[CHGNet 0.3.0 (machine-learned potential)] δ-HfN, [111] axis strained uniaxially by +1.6%: volume = 11.7 Å³ per atom; vs experimental value: unstrained HfN (Fm-3m): volume = 11.53 Å³/atom (diffraction)
[PBEsol] Ba2CuAgGe6 (space group Amm2): volume = 21.4 Å³ per atom
[vdW-DF-cx] tetragonal AlRhW2 (space group I4/mmm): density of states within about 0.2 eV of the Fermi level = 0.607 states/eV per atom, mean Fermi velocity = 5.172 10⁵ m/s
[PBEsol] WMoPt4 (space group P4/mmm), +2.4% uniaxial strain along [001], other dimensions held: calculated band gap = 0.00 eV
[r2SCAN+rVV10] monoclinic SnIn4O8 (space group C2/m), [001] axis strained uniaxially by -0.8%: volume = 13.7 Å³ per atom
[DSH] LiIrO2 (space group R-3m): calculated smallest direct gap = 4.467 eV
[PBEsol] tetragonal SnZn2Te4 (space group I-4): volume = 30.8 Å³ per atom
[r2SCAN+SOC] monoclinic Ga2SeTe2 (space group Cc) (remark: doubtful: it includes the strain energy of another functional's geometry): formation energy = -0.49 eV per atom